According to r2SCAN+rVV10, Na2Mn2P3O9N [P213, No. 198] has a formation energy of -2.24 eV per atom.
According to DFT-r2SCAN, CaLu3Ni2Ge6 [P6/mmm, No. 191] has a formation energy of -0.69 eV per atom.
According to DFT-PBE, SrZnSn [P63/mmc, No. 194] has a formation energy of -0.53 eV per atom.
According to r2SCAN+D4, PtTeCl [C2/m, No. 12] has a formation energy of -0.46 eV per atom.
According to DFT-r2SCAN, chalcopyrite copper aluminum diselenide [I-42d, No. 122] has a formation energy of -0.75 eV per atom.
At the DFT-r2SCAN level, Ca2Mn2CoAs3 [Cmcm] shows a formation energy of -0.81 eV per atom.
According to r2SCAN+rVV10, CsRbO [F-43m, No. 216] has a formation energy of -1.12 eV per atom.
According to DFT-r2SCAN, Na3PSe4 [P-421c] has a formation energy of -0.91 eV per atom.
At the DFT-r2SCAN level, ThAuSi [P-6m2, No. 187] shows a formation energy of -0.85 eV per atom.
At the DFT-r2SCAN level, Ti3PbH3 [Pm-3n, No. 223] shows a formation energy of -0.42 eV per atom.
At the DFT-PBE level, La2Ga2I [P63/mmc, No. 194] shows a formation energy of -0.94 eV per atom.
At the DFT-r2SCAN level, NaCeTe2 [I41/amd, No. 141] shows a formation energy of -1.59 eV per atom.
At the DFT-r2SCAN level, NaHfTaWO8 [I-4, No. 82] shows a formation energy of -2.85 eV per atom.
According to DFT-PBE, cerussite (PbCO3) [Pnma] has a formation energy of -1.39 eV per atom. Experiment gives it a formation enthalpy of -700 kJ/mol (cerussite, 298 K).
At the DFT-r2SCAN level, Hf3P2 [Pnma, No. 62] shows a formation energy of -1.26 eV per atom.
At the DFT-r2SCAN level, La2MnH6 [Fm-3m] shows a formation energy of -0.53 eV per atom.
According to r2SCAN+U, Co3O(HPO4)(PO4)(OH) [P1, No. 1] has a formation energy of -1.72 eV per atom.
At the r2SCAN+rVV10 level, BeAl2Se4 [I-4, No. 82] shows a formation energy of -0.99 eV per atom.
According to r2SCAN+rVV10, K4Nb2S11 [C2, No. 5] has a formation energy of -1.03 eV per atom.
At the r2SCAN+rVV10 level, RbBiAl2O6 [C2/m, No. 12] shows a formation energy of -2.24 eV per atom.
At the r2SCAN+U level, RbVF3 [P63mc, No. 186] shows a formation energy of -2.98 eV per atom.
At the DFT-r2SCAN level, MgMn5As4 [P-4m2, No. 115] shows a formation energy of -0.49 eV per atom.
At the DFT-PBE level, V2CAs MAX phase shows a formation energy of -0.55 eV per atom.
According to r2SCAN+rVV10, LuYCu2Te4 [P2/m, No. 10] has a formation energy of -1.00 eV per atom.
At the r2SCAN+rVV10 level, Rb2PdI5 [C2/m] shows a formation energy of -0.92 eV per atom.
At the DFT-r2SCAN level, TiPt [Cmcm] shows a formation energy of -1.00 eV per atom.
According to r2SCAN+rVV10, sodium hydroxide (NaOH) [I41md, No. 109] has a formation energy of -1.42 eV per atom. In the lab, NaOH (rhombic, Cmcm) shows a formation enthalpy of -425 kJ/mol (298 K).
According to DFT-r2SCAN, CsWO2N [Pbcm, No. 57] has a formation energy of -1.78 eV per atom.
At the DFT-r2SCAN level, PmBiO3 [Cm] shows a formation energy of -2.48 eV per atom.
At the r2SCAN+U+rVV10 level, AgMnSbBr6 [Pnn2, No. 34] shows a formation energy of -0.77 eV per atom.
According to r2SCAN+rVV10, cesium tribromide (CsBr3) [Pnma, No. 62] has a formation energy of -1.10 eV per atom. Experimentally, it has a formation enthalpy of -432.6 kJ/mol (298.15 K, National Bureau of Standards evaluation of measurements).
At the r2SCAN+rVV10 level, Ba4Al10Sn13 [I-43m] shows a formation energy of -0.29 eV per atom.